Crystal & Space group & System & Method & Remark & Result & measured \\
\hline
FeNi3P2 & C2/c & - & HSE12s & - & density of states within about 0.4 eV of the Fermi level 0.240 states/eV per atom & - \\
rhombohedral InBi$_{2}$Te$_{4}$ & R$\bar{3}$m, no. 166 & isolated sheet, 1 layer & r2SCAN+D3(BJ) & - & formation energy -0.23 eV/atom & - \\
orthorhombic La$_{2}$Ru$_{2}$Al & Immm, no. 71 & neutral Al vacancy (V$_{\mathrm{Al}}$), 35-atom cell & r2SCAN+rVV10 & - & density of states within about 0.4 eV of the Fermi level 0.607 states/eV per atom & - \\
cubic RhNiCuGa & F$\bar{4}$3m, no. 216 & (110) facet, 8.2 Å film & optB88-vdW & doubtful & density of states within about 0.2 eV of the Fermi level 0.738 states/eV per atom & - \\
PtNi2Cu3 & Cm & (010) surface, 3.9 Å film & DFT (PBEsol) & - & work function 4.79 eV & - \\
orthorhombic WCrB & Immm, no. 71 & neutral W vacancy (V$_{\mathrm{W}}$), 30-atom cell & DFT (r2SCAN) & - & largest shift of a host atom 0.077 Å & - \\
Sc3Rh2PdGa3 & P31m & neutral Ga-on-Rh antisite, 27-atom cell, from the pure elements & MS2 & doubtful: it includes the strain energy of another functional's geometry & formation energy 0.41 eV & - \\
LaY5Bi6 & C2/m & - & HISS & - & computed band gap 0.00 eV & - \\
triclinic In$_{6}$Ga$_{2}$NAs$_{7}$ & P1, no. 1 & - & PET-OMat-S (machine-learned potential) & - & longitudinal speed of sound in a polycrystal 3.756 km/s; transverse speed of sound in a polycrystal 2.028 km/s; elastic Debye temperature 233.9 K & - \\
Y3IrNi2Al3 & P-62m & (10-10) surface, 18.1 Å film & PET-OMat-S (machine-learned potential) & - & surface energy 1.26 J/m2 & - \\
HfTiGe4 & C2/m & (110) surface, 5.9 Å film & HSEsol & - & work function 4.13 eV & - \\
tetragonal TiIr$_{2}$In & I4/mmm, no. 139 & Hf-for-Ti substitution (Hf$_{\mathrm{Ti}}$), 20% Hf & DFT (r2SCAN) & - & lattice constant a 4.223 Å; lattice constant c 7.141 Å; mean distance from the doped site to its 12 nearest neighbours 2.867 Å; change in volume per atom 1.519 % & - \\
monoclinic ordered Cd$_{0.25}$Zn$_{0.75}$Se$_{0.5}$Te$_{0.5}$ & Cm, no. 8 & (010) facet, 10.5 Å film & HISS & - & ionization potential 6.24 eV & - \\
In2TeS4 & I4/m & (100) surface, 3.6 Å film & hybrid DFT (HSE06) & doubtful: the run may have ended in a false, metastable or unconverged electronic or spin state & work function 6.66 eV & - \\
rhombohedral tellurium trioxide & R$\bar{3}$c, no. 167 & (10$\bar{1}$0) facet, 7.2 Å film & r2SCAN+D4 & - & computed band gap 1.30 eV & bulk TeO3 (VF3-type rhombohedral (phase I, beta-TeO3), R-3c): band gap 3.25 eV (powder) \\
triclinic Nb$_{2}$AgF$_{12}$ & P$\bar{1}$, no. 2 & isolated sheet, 2 layers & r2SCAN-L & - & computed band gap 0.00 eV & - \\